When a Bi substitutional on P in Rh₃P₂ (C222) (substitution level 1/12) is calculated with r2SCAN meta-GGA, the lattice parameter a is 4.880 Å, the b lattice parameter is 4.698 Å, the c-axis length is 6.264 Å, the mean dopant–neighbour distance over the 7 closest atoms is 2.725 Å and the relative change in mean atomic volume is 3.360 %.
In the lab, TiPrNaO4 (P4/nmm) shows a = 3.769, c = 12.94 Å (single crystal, single-crystal X-ray diffraction). We ran DFT (PBEsol) on Ruddlesden–Popper TiPrNaO₄ and found that its lattice parameter a is 3.711 Å, its c-axis length is 12.90 Å, its theoretical density is 5.153 g/cm^3, its mean nearest-neighbour (NN) spacing is 2.014 Å and its shortest interatomic distance d_min is 1.749 Å.
As measured, GeSb2Te4 (stable, layered, R-3m) has a density of 6.467 g/cm³ (calculated from lattice parameters). We ran r²SCAN+rVV10 on GeSb2Te4 (C2/m) and found that its lattice parameter a is 7.385 Å, its b lattice parameter is 4.261 Å, its c-axis length is 14.06 Å, its theoretical density is 6.298 g/cm^3, its mean nearest-neighbour (NN) spacing is 2.987 Å and its mean interatomic distance between antimony and its 6 nearest neighbouring atoms is 3.086 Å.
When a Bi substitutional on Mo (site 2 of 2) in Mo₂TiS₆ (Cm) (substitution level 1/6) is calculated with r²SCAN+D3(BJ), the lattice parameter a is 12.18 Å, the b lattice parameter is 3.297 Å, the c-axis length is 9.736 Å, the mean dopant–neighbour distance over the 6 closest atoms is 2.676 Å and the relative change in mean atomic volume is 5.146 %.